HSE06 predicts that ScTi2N (Cmmm) has a volume per atom of 15.0 A^3/atom. AM05 predicts that Bi2O2S (P-3m1) has a volume per atom of 18.2 A^3/atom. PET-OMat-S (machine-learned potential) gives Cd4STe3 (R3m) a volume per atom of 33.7 A^3/atom. PBEsol gives ordered Sn0.5Ge0.5Se2 (C2) (uniaxially strained by -3% along [100]) a volume per atom of 28.1 A^3/atom. r2SCAN gives β-GaN ((110) plane strained biaxially by +1%) a volume per atom of 11.6 A^3/atom. Experimentally, unstrained GaN (P63mc) has a volume of 11.52 Å³/atom (diffraction). PET-OMat-S (machine-learned potential) predicts that Ti4TaCo3 (P4/mmm) (+1.6% uniaxial strain along [110]) has a volume per atom of 14.4 A^3/atom. PBEsol predicts that SrLaAuSTe2 (Cmcm) has a volume per atom of 27.9 A^3/atom. rVV10 gives TiSnPtS6 (R3) ((0001) plane strained biaxially by -2.4%) a volume per atom of 20.9 A^3/atom. PBEsol gives Zn4OTe3 (P-43m) ((001) plane strained biaxially by -1.5%) a volume per atom of 22.7 A^3/atom. rVV10 predicts that Sn2As2Te5 (P-3m1) ((0001) plane strained biaxially by +1%) has a volume per atom of 31.6 A^3/atom. PBEsol predicts that Nb3Pd2 (I4/mmm) ((001) plane strained biaxially by -3%) has a volume per atom of 15.5 A^3/atom. r2SCAN+rVV10+SOC predicts that TiWGe2Si2 (C2) has a volume per atom of 14.5 A^3/atom. PBEsol predicts that Ca4ZnSe5 (R-3m) has a volume per atom of 23.8 A^3/atom. BEEF-vdW predicts that Li2AgCl3 (Immm) has a volume per atom of 20.2 A^3/atom. PBEsol predicts that GeNb2GaSb2 (P-4m2) has a volume per atom of 18.7 A^3/atom. PET-OMAD-S (machine-learned potential) predicts that BaAgAuSe2 (Cmme) has a volume per atom of 24.4 A^3/atom.